{"compound": "Pb3Zn2Se2Te3", "space_group": "Cm", "method": "rev-vdW-DF2", "volume per atom [Å3/atom]": 33.0}
{"compound": "YAu2In2", "space_group": "I4/mmm", "method": "DFT (r2SCAN)", "volume per atom [Å3/atom]": 22.7}
{"compound": "Na2InNbO4", "space_group": "I-42m, tetragonal", "method": "r2SCAN+D3(BJ)", "volume per atom [Å3/atom]": 16.0}
{"compound": "Pb3Zn3Se5Te", "space_group": "P3m1", "method": "r2SCAN-L", "volume per atom [Å3/atom]": 31.2}
{"compound": "Cu2PbTe3", "space_group": "Imm2, orthorhombic", "method": "PET-OMat-S (machine-learned potential)", "volume per atom [Å3/atom]": 30.3}
{"compound": "spinel cadmium indate", "space_group": "Fd-3m, cubic", "system": "+1.2% (111) biaxial strain", "method": "SOGGA11", "volume per atom [Å3/atom]": 14.9, "lab value": "unstrained CdIn2O4 (Fd-3m): volume = 13.75 Å³/atom (diffraction)"}
{"compound": "GdSiO", "space_group": "C2/m, monoclinic", "system": "+1% [11-20] uniaxial strain", "method": "DFT (r2SCAN)", "volume per atom [Å3/atom]": 17.9}
{"compound": "Ca2MgN2", "space_group": "C2/m", "system": "+1% biaxial strain in the (001) plane", "method": "DFT-PBEsol", "volume per atom [Å3/atom]": 17.2}
{"compound": "Ni2CuIn", "space_group": "P4/mmm, tetragonal", "method": "hybrid DFT (HSE06)", "volume per atom [Å3/atom]": 13.1}
{"compound": "ordered Ga0.25Al0.25In0.5Sb0.25As0.75", "space_group": "Pmm2, orthorhombic", "method": "WC", "volume per atom [Å3/atom]": 26.8}
{"compound": "AgBiO2", "space_group": "C2/m, monoclinic", "method": "MACE-MPA-0 (machine-learned potential)", "volume per atom [Å3/atom]": 19.7}
{"compound": "ordered Cd0.5Mg0.5S0.25Se0.75", "space_group": "P3m1, trigonal", "method": "HSE12", "volume per atom [Å3/atom]": 26.6}
{"compound": "GaSbS2", "space_group": "P2/c, monoclinic", "method": "HSEsol", "volume per atom [Å3/atom]": 21.1}
{"compound": "BaTaNbF6", "space_group": "P312, trigonal", "method": "DFT (r2SCAN)", "volume per atom [Å3/atom]": 15.0}
{"compound": "Ta5Ru", "space_group": "C2/m, monoclinic", "method": "hybrid DFT (HSE06)", "volume per atom [Å3/atom]": 17.1}
{"compound": "LuPt3B", "space_group": "P4mm", "method": "PET-OMAD-S (machine-learned potential)", "volume per atom [Å3/atom]": 15.3}
{"compound": "InHCl", "space_group": "Immm, orthorhombic", "method": "DFT (r2SCAN)", "remark": "doubtful: it relaxed to a cell whose proportions differ from the given one's by over 8%", "volume per atom [Å3/atom]": 33.7}
{"compound": "Ga4TeSeS2", "space_group": "Cm", "system": "+1% biaxial strain in the (100) plane", "method": "HSE06+D3(BJ)", "volume per atom [Å3/atom]": 24.2}
{"compound": "Al5P3Bi2", "space_group": "R3m, rhombohedral", "method": "DFT-PBEsol", "volume per atom [Å3/atom]": 24.4}
{"compound": "PtGe2", "space_group": "Fm-3m", "method": "hybrid DFT (HSE06)", "volume per atom [Å3/atom]": 18.0, "lab value": "PtGe2 (Pnnm): volume = 17.39 Å³/atom (diffraction)"}
{"compound": "TaRuCo", "space_group": "P63/mmc, hexagonal", "system": "P = 3 GPa", "method": "DFT (r2SCAN)", "volume per atom [Å3/atom]": 13.5}
{"compound": "WRe2S5Te", "space_group": "Cm", "method": "SCAN+rVV10", "volume per atom [Å3/atom]": 19.4}
{"compound": "Si3CSn2", "space_group": "Imm2, orthorhombic", "system": "+1.5% (100) biaxial strain", "method": "HSE03", "volume per atom [Å3/atom]": 20.9}
{"compound": "RuPdP", "space_group": "F-43m, cubic", "method": "DFT-PBEsol", "volume per atom [Å3/atom]": 14.1}